Calculated properties

We ran r²SCAN+rVV10 on titanium tantalum oxide (TiTaO4) (I4_1md) and found that its largest spin moment on one atom is 0.675 μB. When yttrium zirconium scandium phosphide (Y2ZrScP2) (Immm) (-1.6% (001) biaxial strain) is calculated with WC, the volume is 19.8 Å³/atom. We ran optB88-vdW on the Pd-Cu-In-Sn compound Pd4Cu2InSn (Cmmm) and found that its formation energy is -0.39 eV/atom. When palladium selenide (Pd3Se2) (R32) is calculated with PBEsol+DMFT, the largest lasting moment of a d shell in the paramagnet is 0.024 μB, the largest instantaneous moment of a d shell is 0.828 μB and the mass enhancement of the quasiparticles is 1.084. We ran PBEsol on the Li-Ag-Cu compound LiAg2Cu2 (Cmcm) and found that its calculated band gap is 0.00 eV. We ran rVV10 on Sn2TiS2Se4 (P-3m1) (-1.5% (0001) biaxial strain) (remark: without LO-TO splitting) and found that its highest zone-center phonon is 289 cm-1. When strontium platinum germanide (SrPtGe3) (Fmm2) is calculated with r²SCAN+SOC, the density of states within about 0.4 eV of the Fermi level is 0.300 states/eV per atom. We ran PBEsol on ZrTi2NbN4 (R3m) (on the lattice of ZrTi2VN4) and found that its density of states within about 0.2 eV of the Fermi level is 0.365 states/eV per atom. We ran PET-MAD-S 1.6 (machine-learned potential) on the Nb-Mo-Sn compound Nb6MoSn (Pm-3) and found that its shear modulus (Hill average) is 46.71 GPa, its Young's modulus (Hill average) is 126.2 GPa, its elastic constant C11 is 207.1 GPa, its elastic constant C12 is 107.7 GPa, its elastic constant C44 is 44.82 GPa and its Poisson's ratio (Hill average) is 0.351. We ran mTASK on silver aluminum selenide (AgAlSe2) (P3m1) (+1.5% strain along [1-100], no Poisson relaxation) and found that its calculated smallest direct gap is 2.585 eV. Measurements on unstrained AgAlSe2 (I-42d) find a band gap of 2.55 eV. When lead aluminum niobium oxide (Pb2AlNbO6) (I4/m) is calculated with Hartree-Fock, the volume is 12.2 Å³/atom. When the Mg-Sc-Ni compound MgScNi (I4mm) is calculated with r2SCAN, the lattice constant a is 3.135 Å, the lattice constant c is 10.93 Å, the density is 3.958 g/cm³ and the mean distance to the nearest neighbour is 2.660 Å. We ran HSE06 on ZrFeNiSi2 (I-4m2) (remark: without LO-TO splitting) and found that its highest zone-center phonon is 517 cm-1. When lanthanum yttrium oxide (LaYO3) (P-3m1) (ε_[0001] = +2%, uniaxial) is calculated with r2SCAN, the lowest optical phonon at the zone centre (negative if imaginary) is 67.42 cm⁻¹, the mean lattice thermal conductivity at 300 K is 2.847 W/(m K), the lattice thermal conductivity across the c axis at 300 K is 2.964 W/(m K), the lattice thermal conductivity along the c axis at 300 K is 2.614 W/(m K) and the mean lattice thermal conductivity at 300 K with a single isotope of each element is 2.848 W/(m K). We ran MS-PBEl on zinc lanthanum vanadium oxide (ZnLa2VO6) (R-3) and found that its largest spin moment on one atom is 0.937 μB. When BaHfAs2O8 (P-3) is calculated with r2SCAN, the formation energy is -2.45 eV/atom.